Within PBEsol, the B₂CoNi (100) surface (C2/m, No. 12) (film 7.2 angstroms in thickness) is found to have an avg. NN distance rNN of 1.937 Å, a geometric slab thickness excluding atomic radii of 5.567 Å and a minimum atomic pair distance r_min of 1.808 Å.
A neutral platinum self-interstitial in CaPt₆Zr (P4/mmm, No. 123) (simulation box of 32 atoms) was studied in PBE, where its maximum host-atom displacement Δr_max equals 1.128 Å.
Within SevenNet-0+D3(BJ) (machine-learned potential), a neutral Si vacancy (site 1 of 2) in SnSi3O8 (Immm) (48-atom cell, from the pure elements) is found to have a formation energy E_f of 13.22 eV.
Within PBEsol, half-Heusler MnNiSb is found to have a density of states N(E) averaged over approximately EF ± 0.2 eV of 0.244 states/eV per atom, a Fermi-surface average of vF of 8.069 10⁵ m/s and a maximum local spin moment of 3.616 μ_B. When MnNiSb (F-43m) is measured, the ordered moment is 3.85 μB (for Mn, XMCD sum rules).
Zr2GeSiO8 (P2/m) was studied in HSE06@PBE, where its calculated E_gap equals 3.32 eV.
Within PBE, the O₃Y₂ (010) surface (Pbcn, No. 60) (film 5.8 angstroms in thickness) is found to have a surface energy γ of 1.34 J m⁻². Measurements on O3Y2 (cubic, Ia-3) find a mean surface energy of 1.66 J/m² (surface enthalpy).
Within MS2, a (10-10) film of InAs (about 8 Å thick, with Sb for the outermost As) is found to have a VBM depth below vacuum of 4.37 eV.
ordered ZnS₀.₈Te₀.₂ (I-4m2, No. 119) was studied in PBEsol (remark: doubtful: it includes the strain energy of another functional's geometry), where its formation enthalpy equals -0.68 eV/atom.
Within PBEsol, the wurtzite CdTe (10-10) surface (film 11.9 angstroms in thickness) is found to have an avg. NN distance rNN of 2.768 Å, a geometric slab thickness excluding atomic radii of 9.829 Å and a minimum atomic pair distance r_min of 2.703 Å.
Within optB88-vdW, a substitutional silver dopant in hcp Cd (doped with 6.25% silver and biaxially strained by +2% in the (0001) plane) is found to have a density of states N(E) averaged over approximately EF ± 0.4 eV of 0.326 states/eV per atom.
Ga substituting for Sn in MnSnO3 (R3c) (1 in 8) was studied in r2SCAN (remark: doubtful), where its density of states N(E) averaged over approximately EF ± 0.4 eV equals 0.160 states/eV per atom and its spin polarisation of the electronic states near the Fermi level equals -6.51 %.
Within PBEsol, HTaV (Cm, No. 8) is found to have an average volume per atom of 11.1 A^3/atom.
Within PBE, neutral antisite silicon on the magnesium sublattice (site 1 of 2) in Mg₂N₄SiSn (I-4, No. 82) (relative to the pure elements, supercell of 32 atoms) (remark: doubtful: it includes the strain energy of another functional's geometry) is found to have a formation energy E_f of 4.06 eV.
ordered W₀.₄Mo₀.₆ (C2/m, No. 12) was studied in PBE, where its calculated E_gap equals 0.00 eV.
the γ-O₂Te (010) surface (P2₁2₁2₁, No. 19) (film 10.2 angstroms in thickness) was studied in HSE03, where its calculated E_gap equals 3.80 eV. Measurements on bulk O2Te (P41212) find an optical gap of 3.5 eV.
t-HfO₂ was studied in r2SCAN (remark: doubtful: it includes the strain energy of another functional's geometry), where its formation enthalpy equals -3.87 eV/atom. Experimentally, HfO2 (P21/c) has a formation enthalpy of -1145 kJ/mol (298 K, Barin thermochemical tables).
Within SCAN, the AlAs₂In₂P (010) surface (Imm2, No. 44) (film 12.5 angstroms in thickness) is found to have a calculated minimum direct band gap of 1.344 eV.
Within PBE, a neutral calcium self-interstitial in BaCaGa₄P₄ (P-3m1, No. 164) (simulation box of 30 atoms) is found to have a density of states N(E) averaged over approximately EF ± 0.4 eV of 0.196 states/eV per atom.
A neutral Si vacancy in beta-tin Si (I41/amd) (32-atom cell, from the pure elements) was studied in LDA (remark: doubtful: it includes the strain energy of another functional's geometry), where its formation energy E_f equals 1.14 eV. When Si (Fd-3m) is measured, the vacancy formation energy is 3.6 eV (error 0.2 eV).
Within PBEsol, neutral antisite arsenic on the phosphorus sublattice (site 2 of 2) in ordered GaP₀.₅As₀.₅ (P2, No. 3) (relative to the pure elements, supercell of 32 atoms) is found to have a formation energy E_f of 0.19 eV.
CNZr₂ (P4/mmm, No. 123) was studied in LDA (remark: doubtful: it includes the strain energy of another functional's geometry), where its formation enthalpy equals -1.65 eV/atom.
Within r2SCAN, the rocksalt NSc (001) surface (film 13.6 angstroms in thickness) is found to have an EA of 3.38 eV.
The (0001) surface of C40 NbSi2 (P6422) (13.2 Å film) was studied in RPBE (remark: doubtful: it includes the strain energy of another functional's geometry), where its surface energy γ equals 2.11 J m⁻².
Within LDA, the (001) surface of LiF (Fm-3m) (9.8 Å film) is found to have a surface energy γ of 0.49 J m⁻². When LiF (Fm-3m) is measured, the surface energy is 0.34 J/m² (experimental).
3R-MoTe₂ was studied in rVV10, where its formation enthalpy equals -0.17 eV/atom. As measured, MoTe2 (P21/m) has a formation enthalpy of -84 kJ/mol (powder, 298.15 K, quoted from O'Hare and Hope).
Within vdW-DF2, palladium-site nickel in CsCl-type LiPd (1 out of 16) is found to have a density of states N(E) averaged over approximately EF ± 0.4 eV of 0.335 states/eV per atom.
the ordered Mg₀.₆Zn₀.₄O (100) surface (C2/m, No. 12) (film 17.3 angstroms in thickness) was studied in r2SCAN, where its avg. NN distance rNN equals 2.027 Å, its geometric slab thickness excluding atomic radii equals 16.12 Å and its minimum atomic pair distance r_min equals 1.874 Å.
Silicon-site arsenic (site 5 of 6) in ordered Ge₀.₄Si₀.₆ (R3m, No. 160) (1 out of 24) was studied in LDA (remark: doubtful: it includes the strain energy of another functional's geometry), where its ΔE_sub equals 0.44 eV.
The (110) surface of zinc-blende AlAs (F-43m) (6.1 Å film) was studied in HSE06@PBE, where its calculated E_gap equals 0.95 eV. When bulk AlAs (F-43m) is measured, the band gap is 2.16 eV (298 K).
Oxygen-site fluorine (next to 6 Mg) in Mg₅O₆Zn (C2/m, No. 12) (1 out of 12) was studied in PBE, where its calculated HOMO-LUMO gap equals 0.000 eV.
the Al₂InSb₃ (100) surface (I-4m2, No. 119) (film 4.4 angstroms in thickness) was studied in r2SCAN, where its VBM depth below vacuum equals 5.18 eV.
Within WC, a sheet of BP is found to have a calculated E_gap of 0.88 eV.